LDA run on orthorhombic NiSi2Zr (Pmn21, no. 31), (010) face, 11.4 Å thick film finished: theoretical band gap = 0.00 eV
PBE+D3 run on trigonal Al3AsP2 (P3m1, no. 156), (11-20) face, 5.9 Å thick film finished: theoretical band gap = 0.28 eV
HSE06@PBE run on orthorhombic Li2NbO6Ta (Amm2, no. 38) finished: theoretical band gap = 5.40 eV
r2SCAN+rVV10 run on MoPt2-type VPt2 (Immm), (001) surface, 8.4 Å film finished: theoretical band gap = 0.00 eV
LAK run on monoclinic HfN3WZr (C2, no. 5) finished: theoretical band gap = 0.00 eV
revPBE run on tetragonal Al2As3Ga (I-4m2, no. 119), (100) face, 6.1 Å thick film finished: theoretical band gap = 0.36 eV
MS2 run on beta-germanium(IV) nitride (P63/m, no. 176) finished: theoretical band gap = 2.38 eV
r²SCAN run on rhombohedral STeW (R3m, no. 160), 2D form, 3 ML finished: theoretical band gap = 0.00 eV
vdW-DF2 run on Sc2AlN3 (Immm), (001) surface, 4.6 Å film finished: theoretical band gap = 0.00 eV
HSE06@PBE run on BN (P-6m2), sheet, 3 layers finished: theoretical band gap = 5.72 eV [experiment: BN (P-6m2): optical gap 5.83 eV (film, 1 layer, UV-vis absorption)]
GGA-PBEsol run on zinc blende gallium(III) arsenide (remark: doubtful: the gap is so narrow that the bands may be crossed or inverted) finished: theoretical band gap = 0.02 eV [experiment: band gap 1.42 eV (sphalerite, 298 K)]
HSE03 run on MoS3Se3W2, 2D form finished: theoretical band gap = 2.11 eV
PBE+D3 run on rhombohedral In2SeTe (R3m, no. 160), 2D form, 2 ML finished: theoretical band gap = 0.73 eV
PBE0@PBE run on monoclinic AsGa3O12P2 (C2, no. 5) finished: theoretical band gap = 6.50 eV
r²SCAN run on monoclinic Bi4S3Te3 (Cm, no. 8), (010) face, 8.4 Å thick film finished: theoretical band gap = 1.12 eV [experiment: bulk Bi2Te1.5S1.5 (alloy, R-3m): band gap 0.2 eV (ARPES at 10-80 K)]
HSE03 run on tetragonal AlBGa2P4 (P-42m, no. 111) finished: theoretical band gap = 1.68 eV
HSE06@PBE run on monoclinic aluminum monoselenide (C2/m, no. 12) finished: theoretical band gap = 1.92 eV
HSE run on rhombohedral Al2AsP (R3m, no. 160) finished: theoretical band gap = 2.00 eV
GGA-PBE run on triclinic Cd6Hg2MgSe10Zn (P1, no. 1) finished: theoretical band gap = 0.40 eV
HSE06@PBE run on trigonal CdMgTe2 (P3m1, no. 156), (11-20) face, 11.4 Å thick film finished: theoretical band gap = 2.68 eV
HSE run on Sr2FeH6 (Fm-3m), (111) surface, 17.2 Å film (remark: doubtful) finished: theoretical band gap = 2.77 eV
GGA-PBEsol run on rutile stannic oxide (P42/mnm, no. 136) (remark: doubtful) finished: theoretical band gap = 1.01 eV [experiment: band gap 3.6 eV (300 K, optical)]
GGA-PBE run on NiAs-type nickel bismuthide (P63/mmc, no. 194), (11-20) face, 8.2 Å thick film finished: theoretical band gap = 0.00 eV [experiment: bulk NiBi (B8_1, P63/mmc): band gap 0 eV (a metal, no gap)]
r²SCAN run on orthorhombic Cs2Se3 (Cmc21, no. 36) finished: theoretical band gap = 1.00 eV